- CdGe11Se12 [Pmc21, #26]: HSE06 theoretical energy band gap 0.2 eV
- stishovite (silica) [P42/mnm, #136]: DD-r²SCANH theoretical energy band gap 9.7 eV [experiment: optical gap 8.75 eV (single crystal, 290 K, optical absorption threshold)]